DFT results

According to r2SCAN, CuAuIn$_{2}$ (space group Cmmm, No. 65) (remark: doubtful: it includes the strain energy of another functional's geometry) has an E$_{form}$ of -0.09 eV atom⁻¹.
At the rev-vdW-DF2 level, a freestanding sheet of r-boron nitride (thickness 1 layer) shows an E$_{form}$ of -1.31 eV atom⁻¹.
According to PET-OMat-S (machine-learned potential), Ta$_{2}$Nb$_{3}$Mo (space group P$\bar{3}$m1, No. 164) has an E$_{form}$ of -0.02 eV atom⁻¹.
At the optB86b-vdW level, ε-dititanium nitride (remark: doubtful: it includes the strain energy of another functional's geometry) shows an E$_{form}$ of -1.46 eV atom⁻¹. Measurements on it find a formation enthalpy of -397.4 kJ/mol (handbook value quoted as experimental).
According to PBEsol, Ni2In3 (space group P-3m1) has an E$_{form}$ of -0.21 eV atom⁻¹. In the lab, it shows a formation enthalpy of -103.6 kJ/mol (298.15 K, experimental value quoted from Schmid).
At the PBE level, K$_{2}$MgZnF$_{6}$ (space group Fm$\bar{3}$m, No. 225) shows an E$_{form}$ of -2.92 eV atom⁻¹.
According to LDA, In$_{6}$Ga$_{6}$P$_{9}$SbAs$_{2}$ (space group Pm, No. 6) (remark: doubtful: it includes the strain energy of another functional's geometry) has an E$_{form}$ of -0.24 eV atom⁻¹.
At the PBE+D3(BJ) level, Ta$_{2}$W$_{2}$SSe$_{7}$ (space group Pm, No. 6) shows an E$_{form}$ of -0.71 eV atom⁻¹.
At the SevenNet-0 (machine-learned potential) level, Ti3Co4Al5 (space group Pm) shows an E$_{form}$ of -0.47 eV atom⁻¹.
According to r2SCAN, L12 Pt$_{3}$Fe (remark: not the ground state; doubtful: it includes the strain energy of another functional's geometry) has an E$_{form}$ of -0.28 eV atom⁻¹. Experiment gives it a formation enthalpy of -82.6 kJ/mol (give or take 0.024).
At the r2SCAN level, Mg4AsBr5 (space group P-62m) shows an E$_{form}$ of -1.45 eV atom⁻¹.
According to PET-MAD-S 1.6 (machine-learned potential), NbSe$_{4}$ (space group P4/mcc, No. 124) has an E$_{form}$ of -0.61 eV atom⁻¹.
At the PBE level, W$_{2}$Mo (space group Fmmm, No. 69) shows an E$_{form}$ of 0.00 eV atom⁻¹.
At the PBE level, HfZr$_{2}$N$_{3}$ (space group Immm, No. 71) (remark: doubtful: it includes the strain energy of another functional's geometry) shows an E$_{form}$ of -1.83 eV atom⁻¹.
At the LDA level, ZrSnSe$_{4}$ (space group P2/m, No. 10) (remark: doubtful: it includes the strain energy of another functional's geometry) shows an E$_{form}$ of -0.78 eV atom⁻¹.
According to PET-OMat-S (machine-learned potential), Cd$_{2}$AsI (space group R3m, No. 160) has an E$_{form}$ of -0.31 eV atom⁻¹.
According to PBE, cadmium titanate (space group R3c, No. 161) has an E$_{form}$ of -2.22 eV atom⁻¹. Experimentally, CdTiO3 (R-3) has a formation enthalpy of -2.551 eV/atom (298 K, Barin's thermochemical tables).
According to PBEsol, β-silver selenide has an E$_{form}$ of -0.05 eV atom⁻¹. Experimentally, it has a formation enthalpy of -42.8 kJ/mol (at 298 K, by solid-state galvanic cell measurements).
At the MACE-MPA-0+D3(BJ) (machine-learned potential) level, hafnium germanate (space group I4$_{1}$/a, No. 88) shows an E$_{form}$ of -2.87 eV atom⁻¹.
At the r2SCAN level, Pb$_{3}$SiGe$_{4}$ (space group P$\bar{4}$3m, No. 215) shows an E$_{form}$ of 0.22 eV atom⁻¹.
At the rev-vdW-DF2 level, MoSeTe (space group C2/m, No. 12) shows an E$_{form}$ of -0.44 eV atom⁻¹.
According to PBE, V$_{2}$NbN$_{3}$ (space group P$\bar{6}$2m, No. 189) (remark: doubtful: it includes the strain energy of another functional's geometry) has an E$_{form}$ of -1.02 eV atom⁻¹.
According to PET-MAD-S 1.6 (machine-learned potential), MgAl$_{7}$ (space group R$\bar{3}$m, No. 166) has an E$_{form}$ of 0.02 eV atom⁻¹.
According to PBEsol, monoclinic InGaO$_{3}$ (space group C2/m, No. 12) has an E$_{form}$ of -1.78 eV atom⁻¹.
At the PBE level, MoP4 (space group C2/c) shows an E$_{form}$ of -0.36 eV atom⁻¹.
At the PET-OMat-S (machine-learned potential) level, Li$_{3}$InGa (space group R3m, No. 160) shows an E$_{form}$ of -0.31 eV atom⁻¹.
According to r2SCAN+D3(BJ), AlInB$_{6}$N$_{4}$P$_{4}$ (space group Pm, No. 6) (remark: doubtful) has an E$_{form}$ of -0.22 eV atom⁻¹.
According to r2SCAN+rVV10, Ga$_{2}$AlAs$_{3}$ (space group P3m1, No. 156) (remark: doubtful: it includes the strain energy of another functional's geometry) has an E$_{form}$ of -0.49 eV atom⁻¹.
At the r2SCAN+D3(BJ)-ATM level, In$_{2}$Ga$_{2}$AlAs$_{5}$ (space group R3m, No. 160) (remark: doubtful: it includes the strain energy of another functional's geometry) shows an E$_{form}$ of -0.42 eV atom⁻¹.
At the PBEsol level, Hf$_{3}$Mo$_{2}$WN$_{6}$ (space group P3, No. 143) shows an E$_{form}$ of -1.45 eV atom⁻¹.
According to PBE, LiAg$_{3}$ (space group P6$_{3}$/mmc, No. 194) (remark: doubtful: it includes the strain energy of another functional's geometry) has an E$_{form}$ of -0.13 eV atom⁻¹.
At the PBE level, 2H-aluminum phosphide shows an E$_{form}$ of -0.63 eV atom⁻¹. As measured, AlP (F-43m) has a formation enthalpy of -39.3 kcal/mol (298 K).